Simulation summary

Compound  Symmetry  Case  Functional  Remark  Result  observed
potassium acid fluoride  P63/mmc, hexagonal  on the lattice of TlHF2  GGA-PBEsol  -  C33 33.40 GPa; C44 4.97 GPa; νH 0.245; aggregate compressional wave velocity VP 3.439 km/s; isotropic aggregate VS 1.997 km/s; θD from the mean sound velocity 246.3 K  -
K3TeO4F  P-43m, cubic  -  r²SCAN  doubtful  reciprocal of the direction-averaged inverse hole effective mass 5.092 m₀  -
V2InN  P63/mmc, hexagonal  -  SevenNet-0 (machine-learned potential)  without LO-TO splitting  maximum zone-center phonon frequency (no LO-TO splitting) 463 cm-1  -
calcium scandium oxide  Pnma, orthorhombic  at 20 GPa  r²SCAN  -  cell parameter a 8.960 Å; length of lattice vector b 3.077 Å; c 10.78 Å; D_calc 4.336 g/cm3; average distance from each atom to its closest neighbor 2.080 Å; shortest O–neighbor distance in the first coordination shell 2.006 Å  CaSc2O4 (Pnma): a = 9.65, b = 3.16, c = 11.2 Å (diffraction, on the paper's own axes); CaSc2O4 (Pnma) at ambient pressure: density 3.89 g/cm³
Ca2Ir3As4  P4mm, tetragonal  +0.75% uniaxial strain along [001]  MS2  doubtful  DOS near EF (about ±0.2 eV) 0.393 states/eV per atom  -
AlNb2Mo  Immm, orthorhombic  -  r2SCAN-L  -  DOS near EF (about ±0.2 eV) 0.818 states/eV per atom; ⟨vF⟩ 3.017 10⁵ m/s  -
CsKCu2C4  P4/mmm  +1.5% biaxial strain in the (001) plane  HSE  -  volume 27.5 Å³/atom  -
Hf4Fe3Pt  Pmmm, orthorhombic  no spin  GGA-PBEsol  -  DOS near EF (about ±0.4 eV) 0.878 states/eV per atom; total energy with respect to the ferromagnetically initialised solution 33.69 meV per Fe atom  -
Ti2Zr2O  P4/mmm  -  SCAN  -  DOS near EF (about ±0.2 eV) 1.019 states/eV per atom  -
Ti4IrCo  P4/mmm, tetragonal  +3.6% shear strain between [100] and [001]  vdW-DF  -  net spin moment 0.03 μB/atom  -
C5H6N2O5  P-1  +1.2% biaxial strain in the (001) plane  HSE06+D3(BJ)  -  me* 7.13 m₀  -
Ca3Au2Zn2Sb4  P-3m1  +2.4% biaxial strain in the (0001) plane  r²SCAN  -  computed E_gap 0.00 eV  -
AlGaTe2  Cm, monoclinic  -  rVV10  -  volume 31.9 Å³/atom  -
pseudocubic Si3P4  P-43m, cubic  -  WC  -  E_f -0.13 eV atom⁻¹  -
Li3TaSSe3  R3m  -  r2SCAN0  -  computed Eg^dir 4.926 eV  -
full-Heusler FeCo2Ge  -  -3% biaxial strain in the (110) plane  GGA-PBEsol  -  net spin moment 1.33 μB/atom  unstrained FeCo2Ge (Fm-3m): net moment 1.44 μB/atom